{"compound": "BiSbTe3", "system": "two-dimensional (2D) nanosheet", "method": "LDA", "theoretical band-gap energy [eV]": 0.77}
{"compound": "Mo2WS4TeSe", "system": "two-dimensional (2D) nanosheet, under an in-plane biaxial strain of -3%", "method": "PBE0@PBE", "theoretical band-gap energy [eV]": 2.53}
{"compound": "hexagonal AlB5N6", "space_group": "P-62m", "system": "under uniaxial strain of -1.5% in the [1-100] direction", "method": "HSE06@PBE", "theoretical band-gap energy [eV]": 5.19}
{"compound": "MoS3 (molybdenum trisulfide)", "system": "two-dimensional (2D) nanosheet", "method": "PBE+U", "theoretical band-gap energy [eV]": 0.57}
{"compound": "trigonal MoW2O9", "space_group": "P-3m1", "system": "+0.75% (0001) biaxial strain", "method": "HSE06@PBE", "theoretical band-gap energy [eV]": 1.93}
{"compound": "beta-sodium disulfide", "space_group": "P63/mmc", "method": "HSE06@PBE", "theoretical band-gap energy [eV]": 2.26}
{"compound": "orthorhombic AlCuCoTi", "space_group": "Pmm2", "method": "optB86b-vdW", "theoretical band-gap energy [eV]": 0.00}
{"compound": "rutile (titanium dioxide)", "method": "GW (G0W0 from PBE)", "theoretical band-gap energy [eV]": 3.15, "experiment": "band gap = 3.0 eV (rutile, bulk)"}
{"compound": "trigonal Ga5InN6", "space_group": "P31m", "system": "+2% (10-10) biaxial strain", "method": "SCAN", "theoretical band-gap energy [eV]": 1.39}
{"compound": "YPd2B2C", "space_group": "I4/mmm", "system": "on the lattice of YNi2B2C", "method": "LAK", "theoretical band-gap energy [eV]": 0.00}
{"compound": "In2NSb", "space_group": "P-4m2", "method": "r2SCAN+rVV10", "theoretical band-gap energy [eV]": 0.00}
{"compound": "ScLuAl2O6", "space_group": "P-3m1", "system": "at 5 GPa", "method": "PBE", "theoretical band-gap energy [eV]": 4.12}
{"compound": "Ti4Co3Ni5Sn4", "space_group": "P-43m", "method": "PBE", "theoretical band-gap energy [eV]": 0.00}
{"compound": "monoclinic MgSiO3 (magnesium metasilicate)", "space_group": "C2/m", "method": "LDA", "theoretical band-gap energy [eV]": 4.26, "experiment": "MgSiO3 (enstatite, Pbca): band gap = 8.8 eV (300 K, normal-incidence specular reflectance)"}
{"compound": "rhombohedral NbCu3Se3S", "space_group": "R3m", "method": "HSE06", "theoretical band-gap energy [eV]": 2.30}
{"compound": "rhombohedral FeLiC2O6", "space_group": "R32", "system": "under uniaxial strain of +1.5% in the [0001] direction", "method": "PBE", "remark": "doubtful", "theoretical band-gap energy [eV]": 0.48}
{"compound": "Mg4GeSiO8", "space_group": "P3m1", "system": "+1.6% uniaxial strain along [0001], other dimensions held", "method": "HSE06@PBE", "theoretical band-gap energy [eV]": 5.75}
{"compound": "cubic Pt3Li", "space_group": "Pm-3m", "method": "PBE", "theoretical band-gap energy [eV]": 0.00}
{"compound": "trigonal ordered Cd0.5Zn0.5S", "space_group": "P3m1", "method": "mBJ", "theoretical band-gap energy [eV]": 2.87}
{"compound": "Al3PAs2", "space_group": "P3m1", "method": "B3LYP", "theoretical band-gap energy [eV]": 2.77}
{"compound": "WGe3O8", "space_group": "C2", "system": "on the lattice of WSi3O8", "method": "LDA", "remark": "doubtful: it relaxed to a cell whose proportions differ from the given one's by over 8%", "theoretical band-gap energy [eV]": 0.61}
{"compound": "orthorhombic WO3 (tungsten trioxide)", "space_group": "Cmcm", "method": "r2SCAN", "theoretical band-gap energy [eV]": 1.70, "experiment": "WO3 (monoclinic, P21/c): band gap = 2.8 eV"}
{"compound": "AlTaO4", "space_group": "I-4m2", "system": "-2% biaxial strain in the (001) plane", "method": "PBE", "theoretical band-gap energy [eV]": 2.34}
{"compound": "monoclinic WHfO4", "space_group": "P21", "system": "+3.6% [100] uniaxial strain, lateral dimensions fixed", "method": "r2SCAN", "theoretical band-gap energy [eV]": 0.00}
{"compound": "tetragonal PF5 (phosphorus pentafluoride)", "space_group": "I4/m", "method": "PBE+D3(BJ)", "theoretical band-gap energy [eV]": 6.00}
{"compound": "tetragonal Sn2Cu2La", "space_group": "P4/nmm", "system": "under uniaxial strain of +3% in the [001] direction", "method": "PBE", "theoretical band-gap energy [eV]": 0.00}
{"compound": "HfWO5", "space_group": "Pmm2", "method": "HSE06@PBE", "theoretical band-gap energy [eV]": 2.75}
{"compound": "TaNbN2", "space_group": "P-6m2", "system": "+1.2% biaxial strain in the (10-10) plane", "method": "WC", "theoretical band-gap energy [eV]": 0.00}
{"compound": "ZrSSe", "space_group": "P2/m", "method": "GLLB-SC", "theoretical band-gap energy [eV]": 0.91, "experiment": "ZrSSe (alloy, P-3m1): band gap = 1.32 eV (optical absorption)"}
{"compound": "TiSiC2", "space_group": "P3m1", "system": "on the lattice of ZrSiC2", "method": "rev-vdW-DF2", "theoretical band-gap energy [eV]": 0.95}
{"compound": "rhombohedral AlSc2BiO6", "space_group": "R3", "method": "AM05", "theoretical band-gap energy [eV]": 2.56}
{"compound": "tetragonal CoFeBaAs2", "space_group": "I-4m2", "method": "SCAN", "theoretical band-gap energy [eV]": 0.00}